Computed values

Task: estimate the DFT (PBEsol) result for the neutral point defect V_As (next to 3 Al and 1 In) in InGaAlAs₃ in P3m1 (24-atom cell, from the pure elements).
Answer: formation energy E_f 3.20 eV

Experimentally, bulk NiS2 (vaesite, Pa-3) has a band gap of 0.3 eV (300 K, approximate value).
Q: What does r2SCAN meta-GGA give for the (001) surface of pyrite-type NiS2 in Pa-3 (11.0 Å film)?
A: The calculated band-gap energy is 0.00 eV.

Q: What does r2SCAN meta-GGA give for the neutral point defect Oᵢ in BAl₃P₂As₂ in P3m1 (32-atom cell)?
A: The calculated largest energy gap near the Fermi level is 0.837 eV and the calculated energy of the lowest unoccupied state relative to the highest occupied state is 0.837 eV.

Task: estimate the DFT (PBE) result for the MnNbO₄(100) surface in I4̄m2 (3.9 Å film).
Answer: net spin moment 0.67 μ_B/atom

Task: estimate the r2SCAN+D3(BJ) result for a 2D sheet of LaI₃ in R3̄ (1 layer).
Answer: calculated minimum vertical band gap 3.592 eV

Task: estimate the vdW-DF-cx result for RuCoIrNiSi₈ in P2/m.
Answer: electronic DOS in a window of about ±0.4 eV centered on the Fermi energy 0.356 states/eV per atom

Q: What does DFT (PBEsol) give for the Ga₃PAs₂(100) surface in I4̄m2 (5.9 Å film)?
A: The average nearest-neighbor distance is 2.397 Å, the film thickness (nucleus to nucleus) is 4.487 Å and the shortest interatomic distance d_min is 2.348 Å.

Q: What does PBE+D3(BJ) give for a 2D sheet of Ge₂SiP₃ in Cm (1 layer)?
A: The IP is 5.67 eV.

Task: estimate the vdW-DF result for Sr₂AgO₄ in I4/mmm.
Answer: ΔHf -1.83 eV/atom

Task: estimate the DFT (PBEsol) result for Na₂LiN₃O₆ in Imm2.
Answer: calculated minimum vertical band gap 2.290 eV

Q: What does DFT (PBEsol) give for the NaBiSSe(112̄0) surface in R3m (6.1 Å film)?
A: The E_surf is 0.64 J m-2.

As measured, CaSb2O6 (P-31m) has a volume of 13.27 Å³/atom (294 K, diffraction).
Q: What does r2SCAN+D3(BJ) give for PbSb2O6-type CaSb₂O₆?
A: The atomic volume is 13.2 A^3/atom.

Task: estimate the DFT (PBE) result for the point defect F_C (site 4 of 4) in Si₂C₃ in I4̄m2 (1 in 30).
Answer: a 2.964 Å, unit-cell edge length c 21.86 Å, ⟨d⟩ from the doped site to its 4 NNs 2.154 Å and relative change in mean atomic volume 0.568 %

As measured, GeO2 (rutile, P42/mnm) has a band gap of 4.68 eV (10 K, optical absorption).
Q: What does HSE03 give for alpha-cristobalite GeO₂ in P4₁2₁2?
A: The calculated band-gap energy is 4.83 eV.

Q: What does DFT (PBE) give for the point defect Ag_Ir in IrRh₂ in P3̄m1 (under -1.6% of biaxial strain in the (0001) plane ({111} on the underlying cubic axes), 11.1% Ag)?
A: The electronic DOS in a window of about ±0.4 eV centered on the Fermi energy is 1.284 states/eV per atom.

Task: estimate the HSE06 hybrid DFT result for the point defect Se_Cl (next to 4 Br, 4 Cl and 3 La) in La₂Cl₃Br₃ in Pm (16.7% Se).
Answer: calculated largest energy gap near the Fermi level 2.669 eV, calculated energy of the lowest unoccupied state relative to the highest occupied state 1.545 eV, M_tot per cell 1 μB and maximum site-projected spin moment 0.509 μB

Q: What does DFT-LDA give for the Li₄NCl(112̄0) surface in R3̄m (3.6 Å film)?
A: The IP is 3.04 eV.

Task: estimate the DFT (PBEsol) result for the TaNbC₂(101̄0) surface in P3̄m1 (10.8 Å film).
Answer: average nearest-neighbor distance 2.192 Å, film thickness (nucleus to nucleus) 9.303 Å and shortest interatomic distance d_min 2.134 Å

Task: estimate the DFT (PBEsol) result for Pd₂TeSe₃ in P2₁.
Answer: calculated density 7.825 g cm⁻³, average nearest-neighbor distance 2.562 Å, a 6.258 Å, unit-cell parameter b 6.250 Å, unit-cell edge length c 6.266 Å and lattice angle β of the conventional cell 90.95 degrees

Task: estimate the DFT (PBE) result for Zn substituting for Ga in GaAlO3 in R32 (1 in 8).
Answer: maximum site-projected spin moment 0.095 μB

Task: estimate the r2SCAN+D3(BJ) result for a sheet of WMoSSe3 in Pmn21 (1 layer).
Answer: cleavage energy 0.45 J m-2

Task: estimate the vdW-DF-cx result for the (10-10) surface of Ag2In3 in P-3m1 (12.2 Å film) (remark: doubtful: it includes the strain energy of another functional's geometry).
Answer: E_surf 0.87 J m-2

Experimentally, bulk CuSe2 (Pa-3) has a band gap of 0 eV (a metal, no gap).
Task: estimate the DFT (PBE) result for the (100) surface of CuSe2 in Pnnm (12.7 Å film).
Answer: calculated band-gap energy 0.00 eV

Q: What does PBE+D3(BJ) give for a neutral Mo vacancy (site 1 of 2) in NbWMo2S8 in P3m1 (36-atom cell)?
A: The electronic DOS in a window of about ±0.4 eV centered on the Fermi energy is 0.412 states/eV per atom.

In the lab, undoped SiO2 (quartz, P3121) shows a band gap of 9.0 eV (approximate).
Task: estimate the PBE+D4 result for the point defect Ga_Si in quartz (SiO₂) in P3₁21 (1 in 9).
Answer: calculated largest energy gap near the Fermi level 5.498 eV and calculated energy of the lowest unoccupied state relative to the highest occupied state 0.000 eV

Q: What does PW91 give for the neutral point defect Hᵢ in AgAlO₂ in P6₃/mmc (32-atom cell)?
A: The calculated energy of the lowest unoccupied state relative to the highest occupied state is 0.000 eV.

Q: What does r2SCAN meta-GGA give for the MgHgTe₂(112̄0) surface in R3m (9.2 Å film)?
A: The average nearest-neighbor distance is 2.762 Å, the film thickness (nucleus to nucleus) is 7.550 Å and the shortest interatomic distance d_min is 2.743 Å.

Task: estimate the r2SCAN meta-GGA result for ScS in R3̄m (under +3% of biaxial strain in the (111) plane).
Answer: electronic DOS in a window of about ±0.4 eV centered on the Fermi energy 0.528 states/eV per atom

Q: What does DFT (PBEsol) give for Hf₃NbN₄ in C2/m?
A: The atomic volume is 11.1 A^3/atom.

Q: What does HSE06@PBE give for the MgSiO₃(100) surface in C2/m (18.8 Å film)?
A: The IP is 9.09 eV.

Q: What does HSE06 hybrid DFT give for a sheet of Bi3SbTe6 in Pm (2 layers)?
A: The calculated band-gap energy is 0.80 eV.

Task: estimate the DFT (PBE) result for the neutral point defect Mg_Mo in double perovskite Sr₂MgMoO₆ in I4/m (40-atom cell, from the pure elements) (remark: doubtful).
Answer: formation energy E_f 7.81 eV